| compound | symmetry | theory | remark | result | observed |
|---|---|---|---|---|---|
| LuNi<sub>2</sub>B<sub>2</sub>C | #139 | optB86b-vdW | - | ΔE<sub>f</sub> -0.53 eV atom⁻¹ | - |
| rock-salt SrS | - | hybrid DFT (HSE06) | - | computed energy band gap 3.46 eV | band gap 4.1 eV |
| gamma'-Bi<sub>2</sub>MoO<sub>6</sub> | - | hybrid DFT (HSE06) | of the electrons alone, at long wavelengths | refractive index 2.14; birefringence Δn 0.0228 | - |
| ErPdSb | #216 | HSEsol | - | atomic volume 22.3 Å3/atom | - |
| chalcopyrite ZnSiP<sub>2</sub> | - | r2SCANh | - | elastic stiffness c33 150 GPa; elastic stiffness c44 78.3 GPa; elastic stiffness c66 75.8 GPa | - |
| FeB-type YNi | - | DFT (r2SCAN) | - | ΔE<sub>f</sub> -0.37 eV atom⁻¹ | - |
| Na<sub>2</sub>W<sub>2</sub>O<sub>7</sub> | #64 | r2SCAN+rVV10, corrected for spin-orbit coupling | - | ΔE<sub>f</sub> -2.34 eV atom⁻¹ | formation enthalpy -2485 kJ/mol |
| Pb<sub>5</sub>Ge<sub>3</sub>O<sub>11</sub> | #143 | LAK | - | G (polycrystalline average) 22.2 GPa; effective isotropic Young modulus Y 55.9 GPa; aggregate Poisson's ratio 0.260; elastic stiffness c11 69.0 GPa; elastic stiffness c12 28.5 GPa; elastic stiffness c13 17.3 GPa | shear modulus 23.82 GPa (trigonal, single crystal, 298 K, Hill average of single-crystal constants, adiabatic, ultrasonic pulse), Poisson's ratio 0.248 (trigonal, single crystal, 298 K, Hill average of single-crystal constants, adiabatic, resonance), C11 67.8 GPa (298 K, ultrasonic pulse superposition), C12 25.7 GPa (298 K, ultrasonic), C13 17.9 GPa (298 K, ultrasonic pulse superposition) |